When KO2 (I4/mmm) is measured, c = 6.72 Å (C11a type, tetragonal). GGA-PBE gives tetragonal KO$_2$ a unit cell dimension c of 6.770 Å.

PBE0 gives wolframite-type ZnWO$_4$ a calculated direct gap E$_g$^dir of 5.31 eV.

HSE06+D3 gives higher manganese silicide Mn$_{15}$Si$_{26}$ a net spin moment of 0.02 μ_B/atom.

Measurements on NiWO4 (P2/c) find a band gap of 2.97 eV (wolframite). r2SCAN0 gives wolframite-type NiWO$_4$ (DFT+U geometry obtained with the r2SCAN functional) a calculated band-gap energy of 5.25 eV.

revPBE gives Pb$_2$(VO)$_3$(SeO$_3$)$_5$ [Pnma] (remark: it relaxed far from the starting structure) a formation energy from the elements of -1.24 eV/atom.

In the lab, LaPt (Cmcm) shows a = 3.974, b = 11.037, c = 4.558 Å (on the paper's own axes). MS2 predicts that LaPt [Cmcm] has an a-axis length of 3.957 Å, a unit cell dimension b of 10.982 Å and a unit cell dimension c of 4.517 Å.

Measurements on CoSb2O6 (P42/mnm) find an ordered moment of 3.3 μB (powder, for Co, neutron diffraction). revPBE gives CoSb$_2$O$_6$ [P4$_2$/mnm] a spin moment at the Co site of 2.52 μB.

When KGaSnSe4 (γ, cubic, Pa-3) is measured, the band gap is 2.1 eV. HSE06+D3 predicts that KGaSnSe$_4$ [I222] has a calculated direct gap E$_g$^dir of 2.63 eV.

In the lab, HfV2 (Fd-3m) shows a volume of 16.54 Å³/atom (diffraction). GGA-PBEsol gives cubic Laves phase HfV$_2$ an atomic volume of 15.7 Å³/atom.

Measurements on KEuSiS4 (P21) find a band gap of 1.72 eV. LAK gives KEuSiS$_4$ [P2$_1$] a calculated direct gap E$_g$^dir of 0.12 eV.

When Gd2O3 (Ia-3) is measured, a = 10.797 Å (C-type (cubic Mn2O3 type)). AM05 predicts that Gd$_2$O$_3$ [Ia$\bar{3}$] has an a-axis length of 10.739 Å.

PBE+D3 predicts that C15 LuRh$_2$ [Fd$\bar{3}$m] has a formation energy from the elements of -0.73 eV/atom.

Experimentally, GaAs (F-43m) has a = 5.653 Å (cubic zinc blende, XRD peak at bulk reference position). r2SCAN0 predicts that zinc blende GaAs [F$\bar{4}$3m] has an a-axis length of 5.641 Å.

r²SCAN gives chalcopyrite LiGaTe$_2$ [I$\bar{4}$2d] an E$_{coh}$ of 2.98 eV/atom.

BLYP gives NaH$_3$Se$_2$O$_6$ [P2$_1$/c] an atomic volume of 13.9 Å³/atom.

TASK gives K2PdSe10 [Pbam] (on the r2SCAN+rVV10 structure) a calculated direct gap E$_g$^dir of 1.30 eV.